Calculated properties

Crystal & Symmetry & System & Theory & Remark & Mean atomic volume [A^3/atom] & observed \\
\hline
ordered W$_{0.5}$Mo$_{0.5}$Si$_2$ & P4/mmm & - & SevenNet-0 (machine-learned potential) & - & 14 & - \\
Eu$_2$PdCuP$_2$ & P-6m2 & - & HISS & - & 21 & - \\
CdSnSTe & Pmm2 & - & HSE06 & - & 28 & - \\
PbBr$_2$ (lead bromide) & P4$_2$/mnm & - & r2SCAN & - & 39 & PbBr2 (Pnma): volume 30.34 Å³/atom (diffraction) \\
GaN & R3m & -0.8% biaxial strain in the (0001) plane & r2SCAN & - & 11 & unstrained GaN (P63mc): volume 11.52 Å³/atom (diffraction) \\
TaPd$_2$ & Immm & - & PET-MAD-S 1.6 (machine-learned potential) & doubtful: it relaxed to a cell whose proportions differ from the given one's by over 8% & 16 & volume 15.36 Å³/atom (diffraction) \\
Ba$_2$Cu$_2$HfSeS$_4$ & C2/m & - & SOGGA & - & 22 & - \\
NbCo2Cu & Fm-3m & - & AM05 & - & 12 & - \\
ordered In$_2$S$_{0.5}$Se$_{0.5}$ & C2/m & -1% equibiaxial strain in (001) & PBEsol & - & 25 & - \\
HfZrN$_2$O & I4mm & P = 9 GPa & MS0 & - & 17 & - \\
ordered Ga$_{0.8}$Al$_{0.2}$As & I-4 & - & PBEsol & - & 23 & - \\
D022 zirconium trialuminide & - & - & PBEsol & - & 17 & - \\
Heusler MnCo2Si & Fm-3m & +4.5% biaxial strain in the (110) plane & r2SCAN & - & 12 & unstrained MnCo2Si (Fm-3m): volume 11.09 Å³/atom (diffraction) \\
Mn$_3$FeAl$_4$ & P4/mmm & - & MS-B86bl & doubtful: it relaxed to a cell whose proportions differ from the given one's by over 8% & 13 & - \\
CaScCu2Si2 & P-3m1 & - & LAK & - & 18 & - \\
Mg4Al & Immm & - & LDA & - & 20 & - \\
IrRu & I4$_1$/amd & - & r2SCAN & - & 14 & - \\
ScMnFe$_4$ & F-43m & - & MACE-MPA-0 (machine-learned potential) & - & 13 & - \\
MnSc$_2$S$_2$Se$_2$ & P1 & - & PET-OMat-S (machine-learned potential) & - & 27 & - \\
Ni4InGe3 & Im-3m & - & PET-OMat-S (machine-learned potential) & - & 14 & - \\
CdPb$_3$S$_3$Se & R3m & - & PBEsol & - & 25 & - \\
LiAgS & F-43m & - & PBEsol & - & 17 & - \\
Ir$_2$CuAl & Fm-3m & - & HSE06 & - & 13 & - \\
BaMg$_2$Cu$_2$ & I4/mmm & - & r2SCAN & - & 24 & - \\